Calculated properties

We ran DFT-r2SCAN on CrRh4 intermetallic [R-3m] and found that its maximum local magnetic moment is 2.65 Bohr magnetons, its magnetization is 0.00 T, its absolute DOS spin polarization at EF is 0.00 % and its energy gain of the FM state over the most stable alternative spin configuration is -352 meV per magnetic atom.
We ran DFT-r2SCAN on columbite MgNb2O6 and found that its density ρ is 4.98 g/cm^3, its decomposition energy (negative if stable) is -57 meV atom⁻¹ and its cohesive energy Ec is 6.51 eV per atom. In the lab, it shows a density of 4.99 g/cm³ (magnocolumbite).
When SrHfPtAu2 intermetallic [Pmmm] is calculated with DFT-r2SCAN, the density ρ is 12.93 g/cm^3, the decomposition energy (negative if stable) is 222 meV atom⁻¹, the cohesive energy Ec is 4.88 eV per atom and the electronic density of states at the Fermi level N(EF) is 0.39 per eV per atom.
We ran DFT-r2SCAN on AgNSTi [Pmn21] and found that its density ρ is 5.57 g/cm^3 and its decomposition energy (negative if stable) is 23 meV atom⁻¹.
We ran DFT-r2SCAN on B2CMo3N3Zr3 [Amm2] and found that its density ρ is 7.85 g/cm^3, its decomposition energy (negative if stable) is 85 meV atom⁻¹, its cohesive energy Ec is 6.81 eV per atom and its electronic density of states at the Fermi level N(EF) is 0.34 per eV per atom.
When the iron ruthenium oxide FeRuO4 [I41md] is calculated with DFT-r2SCAN, the density ρ is 5.92 g/cm^3 and the cohesive energy Ec is 5.05 eV per atom.
When zinc-blende LiI [F-43m] is calculated with DFT-r2SCAN, the volume is 32.9 Å³/atom. When LiI (Fm-3m) is measured, the volume is 27.00 Å³/atom (diffraction).
We ran r2SCAN+rVV10 on the rhenium palladium phosphide RePdP2 [C2/m] and found that its net magnetization is 0.00 Bohr magnetons per atom.
We ran DFT-r2SCAN on Mn2FeCo intermetallic [P4mm] and found that its density ρ is 7.55 g/cm^3, its decomposition energy (negative if stable) is 12 meV atom⁻¹, its cohesive energy Ec is 4.12 eV per atom and its electronic density of states at the Fermi level N(EF) is 0.26 per eV per atom.
When the hafnium zirconium selenide HfZr2Se4 [Pnnm] (compare: mixture) is calculated with LDA against the same mixture relaxed again, the E(compound) − E(competing-phase mixture) in DFT-LDA is 37 meV atom⁻¹.
When the cobalt iron telluride CoFe3Te4 [P2/m] is calculated with DFT-r2SCAN, the net magnetization is 0.00 Bohr magnetons per atom.
We ran DFT-r2SCAN on Nb3Ag5 intermetallic [Cmmm] (remark: the magnetic order is undecided) and found that its net magnetization is 0.00 Bohr magnetons per atom.
When the barium tin ruthenium oxide BaSnRuO5 [R-3m] is calculated with DFT-r2SCAN, the calculated lowest direct bandgap is 0.19 eV.
We ran r2SCAN+U on rutile FeF2 [P42/mnm] and found that its maximum local magnetic moment is 3.45 Bohr magnetons, its magnetization is 0.00 T and its energy gain of the FM state over the most stable alternative spin configuration is -19 meV per magnetic atom. Experiment gives FeF2 (P42/mnm) an ordered moment of 4 μB (for Fe, 23 K). Experiment gives FeF2 (amorphous) a saturation moment per atom of 1.3 μB (film, approximate; saturated at high field, below 21 K, magnetization).
When V(AsO4)F [P212121] is calculated with r2SCAN+U+rVV10, the net magnetization is 0.14 Bohr magnetons per atom.
We ran r2SCAN+rVV10 on Cu4O4STe [P1] and found that its volume is 13.4 Å³/atom.
We ran RPBE against the same mixture relaxed again on FeCoAu2 intermetallic [P4/mmm] (compare: mixture) and found that its E_RPBE(compound) − E_RPBE(competing-phase mixture) is 218 meV atom⁻¹.
When Fe2AlO4 [Imma] is calculated with r2SCAN+U, the bulk modulus B0 is 204 GPa.
We ran r2SCAN+U on the nickel palladium oxide NiPd2O3 [Ama2] and found that its ΔEf is -0.81 eV per atom.
We ran DFT-HSE06 on the barium copper gallium phosphide BaCuGaP2 [P21/c] and found that its ΔEf is -0.75 eV per atom.
When the hafnium molybdenum oxide HfMo2O6 [P21/c] is calculated with r2SCAN+rVV10, the ΔEf is -2.71 eV per atom.
When CsRbZnSn intermetallic [Ama2] is calculated with DFT-HSE06, the calculated band gap is 1.02 eV.
We ran DFT-r2SCAN on the ruthenium tungsten oxide RuWO4 [P21] and found that its rigidity modulus is 111 GPa and its modulus of elasticity in tension is 290 GPa.
We ran DFT-r2SCAN on Ge [I41/a] and found that its bulk modulus B0 is 65 GPa. When Ge (Fd-3m) is measured, the bulk modulus is 77 GPa (298 K).